Simulation summary

[r2SCAN meta-GGA] InGeSb in P63mc, fixed InSnSb cell (remark: without LO-TO splitting): highest zone-center phonon = 156 cm⁻¹
[DFT (PBEsol)] InAlSe3 in R32 (remark: without LO-TO splitting): highest zone-center phonon = 292 cm⁻¹
[PET-OMat-S (machine-learned potential)] Ca2Rh3Ni in R-3m, +2% uniaxial strain along [1-100], other dimensions held (remark: without LO-TO splitting): highest zone-center phonon = 240 cm⁻¹
[PET-OMat-S (machine-learned potential)] GeSiC in P3m1, at p = 9 GPa (remark: without LO-TO splitting): highest zone-center phonon = 768 cm⁻¹
[r2SCAN meta-GGA] ZrMg2Ga in I4/mmm, fixed ZrIn2Ga cell (remark: without LO-TO splitting): highest zone-center phonon = 295 cm⁻¹
[r²SCAN+D3(BJ)-ATM] tetragonal KNbO3 (remark: without LO-TO splitting): highest zone-center phonon = 610 cm⁻¹; vs experiment: KNbO3 (orthorhombic perovskite, Amm2): highest zone-centre phonon 600 cm⁻¹ (ceramic, 300 K, Raman)
[PET-OMat-S (machine-learned potential)] Ta2ZrWC3 in R3m (remark: without LO-TO splitting): highest zone-center phonon = 664 cm⁻¹
[PET-OMat-S (machine-learned potential)] HfTiSi in Fmmm (remark: without LO-TO splitting): highest zone-center phonon = 374 cm⁻¹
[DFT (PBEsol)] B19 TiPt in Pmma, biaxial ε∥ = -1%, (001) plane (remark: without LO-TO splitting): highest zone-center phonon = 270 cm⁻¹
[DFT (PBEsol)] Cs2PdF6 in P-3m1, at p = 5 GPa (remark: without LO-TO splitting): highest zone-center phonon = 592 cm⁻¹
[HSE06 hybrid DFT] BaMgB2O5 in C2 (remark: without LO-TO splitting): highest zone-center phonon = 1396 cm⁻¹
[DFT-LDA] In3Sn2 in P-3m1 (remark: without LO-TO splitting): highest zone-center phonon = 122 cm⁻¹
[HSE06 hybrid DFT] Pd2Ag3 in C2/m (remark: without LO-TO splitting): highest zone-center phonon = 168 cm⁻¹
[HSE06+D3(BJ)] In2Ga2SSe3 in Pm, biaxial ε∥ = -3%, (001) plane (remark: without LO-TO splitting): highest zone-center phonon = 332 cm⁻¹
[HSE06+D3(BJ)] TaSe2 in R-3m, +2.25% shear, axes [1-100] and [11-20] (remark: without LO-TO splitting): highest zone-center phonon = 289 cm⁻¹
[HSE06 hybrid DFT] Ba2AgCuBi2 in P-6m2 (remark: without LO-TO splitting): highest zone-center phonon = 139 cm⁻¹
[r2SCAN meta-GGA] AuCuIn4 in P4/mmm, +1% biaxial (110) strain at constant perpendicular cell length (remark: without LO-TO splitting): highest zone-center phonon = 156 cm⁻¹
[r2SCAN meta-GGA] Y2IrSi in Amm2, -2% strain applied along the [001] axis (remark: without LO-TO splitting): highest zone-center phonon = 327 cm⁻¹
[DFT (PBEsol)] NbMoAs2 in P3m1 (remark: without LO-TO splitting): highest zone-center phonon = 298 cm⁻¹
[HSE06 hybrid DFT] NbCr2C2N in Amm2 (remark: without LO-TO splitting): highest zone-center phonon = 687 cm⁻¹
[DFT (PBEsol)] ZrCoNiZn in F-43m, +0.5% strain applied along the [111] axis (remark: without LO-TO splitting): highest zone-center phonon = 233 cm⁻¹
[SevenNet-l3i5 (machine-learned potential)] Ba2Sc2P2C in I4/mmm (remark: doubtful: it relaxed to a cell whose proportions differ from the given one's by over 8%; without LO-TO splitting): highest zone-center phonon = 529 cm⁻¹
[r2SCAN meta-GGA] TiAl2 in Cmmm, biaxial ε∥ = -2%, (100) plane (remark: without LO-TO splitting): highest zone-center phonon = 384 cm⁻¹
[rVV10] orthorhombic CuGeO3, -1.5% strain applied along the [010] axis (remark: not the ground state; without LO-TO splitting): highest zone-center phonon = 786 cm⁻¹; vs experiment: unstrained CuGeO3 (orthorhombic, non-dimerized, Pmma): highest zone-centre phonon 890.9 cm⁻¹ (single crystal, inelastic neutron scattering)